First-principles data

When Hf₂Ir₂Sn (P3m1) is calculated with PBE, the volume is 20 Å³ per atom.
When CaNi2P2 (I4/mmm) is calculated with PBE, the volume is 14 Å³ per atom.
When Sr2ThHfO6 (P21/c) is calculated with r2SCAN, the net magnetic moment is 0.0 μB per atom.
We ran r2SCAN on NaRh₂O₄ (Fd-3m) (remark: the magnetic order is undecided) and found that its largest atomic moment is 0.26 μB, its magnetisation is 0.14 T, its size of the spin polarisation at Fermi level is 70 % and its lead of parallel spins over the best other order is 0.0 meV per magnetic atom.
When LiSc₂Cl₆ (C2/c) is calculated with r2SCAN, the net magnetic moment is 0.0 μB per atom.
We ran r2SCAN on Sr₂AlUO₆ (P2₁/c) and found that its density is 6.81 g/cm³, its energy above competing phases is 10 meV/atom and its cohesive energy is 6.39 eV/atom.
In the lab, CsCdBr3 (P63/mmc) shows a density of 4.77 g/cm³ (hexagonal). When hexagonal CsCdBr₃ is calculated with PBE, the density is 4.31 g/cm³, the energy above competing phases is -2 meV/atom and the cohesive energy is 2.41 eV/atom.
We ran r2SCAN on EuIrSn₂ (Cmcm) and found that its density is 10.43 g/cm³, its cohesive energy is 4.61 eV/atom and its states at Fermi level is 0.54 per eV per atom.
Experiment gives PbIF (P4/nmm) a volume of 26.33 Å³/atom (293 K, diffraction). We ran HSE06 on PbIF (P4/nmm) and found that its volume is 29 Å³ per atom.
When Ba₂PuNbO₆ (C2/m) is calculated with r2SCAN, the net magnetic moment is 0.5 μB per atom.
We ran HSE06 on Ba₂CaUO₆ (Fm-3m) and found that its band gap by HSE06 is 4.16 eV.
We ran r2SCAN+U fit to orders on Cr₂VMoO₈ (Imm2) and found that its Curie-Weiss temperature by the fit to orders is 185 K and its spin-wave stiffness by the fit to orders is 89 meV Å².